1. orthorhombic GaB7N8 (#44), P = 1.5 GPa: r2SCAN+D3(BJ) unit cell dimension a 2.574 angstrom, b lattice parameter 25.66 angstrom, c-axis lattice parameter 4.540 angstrom, mass density 2.852 g/cm^3, ⟨d_NN⟩ 1.474 angstrom, minimum distance from Ga to its nearest neighbors 1.642 angstrom
2. hexagonal WMoS2Se2 (#187), +1% axial strain in the [1-100] direction: r2SCAN+D3(BJ) unit cell dimension a 3.256 angstrom, c-axis lattice parameter 12.67 angstrom, mass density 7.207 g/cm^3, ⟨d_NN⟩ 2.467 angstrom, minimum distance from Mo to its nearest neighbors 2.416 angstrom, maximum first-shell bond length around molybdenum 2.426 angstrom
3. alpha-berlinite aluminum phosphate, -4.5% axial strain in the [11-20] direction: GGA-PBEsol unit cell dimension a 4.967 angstrom, c-axis lattice parameter 11.06 angstrom, mass density 2.646 g/cm^3, ⟨d_NN⟩ 1.569 angstrom, minimum distance from P to its nearest neighbors 1.531 angstrom, maximum first-shell bond length around phosphorus 1.538 angstrom; vs lab value: unstrained AlPO4 (berlinite (α-quartz type), P3121): density 2.618 g/cm³ (298 K, X-ray diffraction); unstrained AlPO4 (α, P3121): a = 4.94, c = 10.95 Å
4. VOCl, sheet: GGA-PBEsol unit cell dimension a 3.274 angstrom, b lattice parameter 3.830 angstrom, ⟨d_NN⟩ 2.078 angstrom, separation of the outermost nuclei along the surface normal 4.958 angstrom
5. orthorhombic EuHfS3 (#62): PBE+U unit cell dimension a 7.102 angstrom, b lattice parameter 9.726 angstrom, c-axis lattice parameter 6.704 angstrom
6. SiCO4 (Cmmm), at 15 GPa: DFT-LDA unit cell dimension a 5.645 angstrom, b lattice parameter 5.590 angstrom, mass density 4.454 g/cm^3, ΔV/V_0 -7.719 %
7. fluorite-type cobalt disilicide (#225), P = 6 GPa: GGA-PBEsol unit cell dimension a 5.258 angstrom, mass density 5.258 g/cm^3, ⟨d_NN⟩ 2.277 angstrom, minimum distance from Si to its nearest neighbors 2.277 angstrom, maximum first-shell bond length around silicon 2.277 angstrom, ΔV/V_0 -2.946 %; vs lab value: CoSi2 (cubic, Fm-3m) at ambient pressure: density 4.95 g/cm³; CoSi2 (fluorite, Fm-3m) at ambient pressure: a = 5.36 Å (298 K)
8. hexagonal Ti6AlSiC4 (#187), +2% isotropic strain within the (0001) plane: GGA-PBE unit cell dimension a 3.139 angstrom, c-axis lattice parameter 17.99 angstrom, mass density 4.221 g/cm^3, ⟨d_NN⟩ 2.240 angstrom, minimum distance from Al to its nearest neighbors 2.906 angstrom, maximum first-shell bond length around aluminum 3.139 angstrom; vs lab value: unstrained Ti3Si0.5Al0.5C2 (alloy, P63/mmc): density 4.35 g/cm³ (polycrystal, 298 K)
9. orthorhombic Hf2Nb3 (#69), -0.75% isotropic strain within the (100) plane: GGA-PBE unit cell dimension a 3.419 angstrom, b lattice parameter 4.886 angstrom, c-axis lattice parameter 23.39 angstrom, mass density 10.81 g/cm^3, ⟨d_NN⟩ 2.834 angstrom, minimum distance from Nb to its nearest neighbors 2.718 angstrom
10. monoclinic Cs2Bi2Cr2O7 (#12): PBE+U unit cell dimension a 10.34 angstrom, b lattice parameter 6.427 angstrom, c-axis lattice parameter 8.935 angstrom, interaxial angle β in the conventional cell 90.60 °
11. monoclinic Mn3InGaO6 (#8): PBE+U unit cell dimension a 5.878 angstrom, b lattice parameter 3.432 angstrom, c-axis lattice parameter 14.44 angstrom, interaxial angle β in the conventional cell 97.40 °
12. rhombohedral NbTi3C4 (#166), -1% isotropic strain within the (0001) plane: DFT-LDA unit cell dimension a 3.022 angstrom, c-axis lattice parameter 29.97 angstrom, mass density 5.980 g/cm^3, ⟨d_NN⟩ 2.139 angstrom, minimum distance from Ti to its nearest neighbors 2.128 angstrom, maximum first-shell bond length around titanium 2.143 angstrom
13. C54 titanium disilicide (#70), +1.2% isotropic strain within the (001) plane: GGA-PBE unit cell dimension a 4.861 angstrom, b lattice parameter 8.364 angstrom, c-axis lattice parameter 8.536 angstrom, mass density 3.982 g/cm^3, ⟨d_NN⟩ 2.546 angstrom, minimum distance from Ti to its nearest neighbors 2.560 angstrom; vs lab value: TiSi2 (Fddd): a = 4.8, b = 8.268, c = 8.552 Å (diffraction, on the paper's own axes); unstrained TiSi2 (orthorhombic, Fddd): density 3.9 g/cm³
14. cubic Si4GeC3 (#215): GGA-PBEsol unit cell dimension a 4.654 angstrom, mass density 3.640 g/cm^3, ⟨d_NN⟩ 1.991 angstrom
15. hexagonal In2PI (#187), P = 2 GPa: rev-vdW-DF2 unit cell dimension a 4.124 angstrom, c-axis lattice parameter 18.39 angstrom, mass density 4.751 g/cm^3, ⟨d_NN⟩ 2.788 angstrom, minimum distance from I to its nearest neighbors 3.102 angstrom, maximum first-shell bond length around iodine 3.102 angstrom
16. rhombohedral CdSnSb2 (#160), -3% isotropic strain within the (0001) plane: GGA-PBEsol unit cell dimension a 4.484 angstrom, c-axis lattice parameter 22.89 angstrom, mass density 5.934 g/cm^3, ⟨d_NN⟩ 2.756 angstrom, minimum distance from Sb to its nearest neighbors 2.698 angstrom, maximum first-shell bond length around antimony 2.871 angstrom
17. orthorhombic HfZrTi2Se8 (#25): PBE+D3(BJ) unit cell dimension a 3.612 angstrom, b lattice parameter 5.251 angstrom, c-axis lattice parameter 15.16 angstrom, mass density 5.758 g/cm^3, ⟨d_NN⟩ 2.537 angstrom, minimum distance from Zr to its nearest neighbors 2.545 angstrom
18. monoclinic SiGe (#6), -2% axial strain in the [001] direction: GGA-PBEsol unit cell dimension a 6.787 angstrom, b lattice parameter 3.957 angstrom, c-axis lattice parameter 6.663 angstrom, mass density 3.945 g/cm^3, ⟨d_NN⟩ 2.374 angstrom, minimum distance from Si to its nearest neighbors 2.355 angstrom
19. Si4GeC2Sn (Pm), Pm order with 71% unlike pairs: GGA-PBEsol unit cell dimension a 6.014 angstrom, b lattice parameter 3.395 angstrom, c-axis lattice parameter 6.354 angstrom, mass density 4.194 g/cm^3, ⟨d_NN⟩ 1.971 angstrom
20. cubic CuMg (#221): r²SCAN unit cell dimension a 3.115 angstrom, mass density 4.825 g/cm^3, ⟨d_NN⟩ 2.698 angstrom, minimum distance from Mg to its nearest neighbors 2.698 angstrom, maximum first-shell bond length around magnesium 2.698 angstrom
21. monoclinic In3GaAlP2As3 (#8): r²SCAN unit cell dimension a 21.55 angstrom, b lattice parameter 4.127 angstrom, c-axis lattice parameter 5.829 angstrom, mass density 4.845 g/cm^3, ⟨d_NN⟩ 2.474 angstrom, interaxial angle β in the conventional cell 105.7 °
22. Y3Sc3InN7 (R3m), -1.5% uniaxial strain along [0001]: GGA-PBE unit cell dimension a 3.357 angstrom, c-axis lattice parameter 55.88 angstrom, mass density 5.613 g/cm^3, ⟨d_NN⟩ 2.336 angstrom, minimum distance from In to its nearest neighbors 2.356 angstrom, maximum first-shell bond length around indium 2.356 angstrom
23. cubic CoMgCr4O8 (#216): GGA-PBEsol (remark: not the ground state) unit cell dimension a 8.311 angstrom, mass density 4.851 g/cm^3, ⟨d_NN⟩ 1.968 angstrom
24. monoclinic ScIn3N4 (#8), +2.4% isotropic strain within the (001) plane: GGA-PBEsol unit cell dimension a 13.11 angstrom, b lattice parameter 3.617 angstrom, c-axis lattice parameter 6.017 angstrom, mass density 5.964 g/cm^3, ⟨d_NN⟩ 2.140 angstrom, minimum distance from Sc to its nearest neighbors 2.113 angstrom
25. monoclinic ScGa2AlN4 (#6), +1% axial strain in the [010] direction: GGA-PBE unit cell dimension a 5.239 angstrom, b lattice parameter 3.301 angstrom, c-axis lattice parameter 5.660 angstrom, mass density 4.537 g/cm^3, ⟨d_NN⟩ 1.951 angstrom, minimum distance from Al to its nearest neighbors 1.889 angstrom
26. tetragonal LaYAl2O6 (#121): GGA-PBEsol unit cell dimension a 5.262 angstrom, c-axis lattice parameter 7.546 angstrom, mass density 6.005 g/cm^3, ⟨d_NN⟩ 1.995 angstrom, minimum distance from La to its nearest neighbors 2.473 angstrom, maximum first-shell bond length around lanthanum 2.868 angstrom
27. trigonal Hg2SSe (#156), -3.6% isotropic strain within the (0001) plane: GGA-PBEsol unit cell dimension a 4.101 angstrom, c-axis lattice parameter 7.204 angstrom, mass density 8.106 g/cm^3, ⟨d_NN⟩ 2.546 angstrom, minimum distance from S to its nearest neighbors 2.506 angstrom, maximum first-shell bond length around sulfur 2.546 angstrom
28. monoclinic cesium strontium chloride (CsSrCl3) (#8), +1.5% axial strain in the [100] direction: GGA-PBEsol unit cell dimension a 8.077 angstrom, b lattice parameter 7.857 angstrom, c-axis lattice parameter 5.633 angstrom, mass density 3.037 g/cm^3, ⟨d_NN⟩ 2.977 angstrom, mean lateral strain ε_lat -0.556 %
29. tetragonal RbGaCuAs2 (#115), P = 2 GPa: DFT-LDA unit cell dimension a 3.811 angstrom, c-axis lattice parameter 8.278 angstrom, mass density 5.090 g/cm^3, ⟨d_NN⟩ 2.609 angstrom, minimum distance from Rb to its nearest neighbors 3.212 angstrom, maximum first-shell bond length around rubidium 3.212 angstrom
30. Ba2TiPbO6 (P4/mmm): GGA-PBEsol unit cell dimension a 5.814 angstrom, c-axis lattice parameter 4.158 angstrom, mass density 7.393 g/cm^3, ⟨d_NN⟩ 2.177 angstrom
31. monoclinic GdCdO2Br (#11): PBE+U unit cell dimension a 6.614 angstrom, b lattice parameter 4.233 angstrom, c-axis lattice parameter 8.087 angstrom, interaxial angle β in the conventional cell 90.50 °
32. cubic Ni3Pd (#225), P = 5 GPa: GGA-PBE unit cell dimension a 5.752 angstrom, mass density 9.858 g/cm^3, ⟨d_NN⟩ 2.491 angstrom, minimum distance from Ni to its nearest neighbors 2.491 angstrom, maximum first-shell bond length around nickel 2.491 angstrom, ΔV/V_0 -2.614 %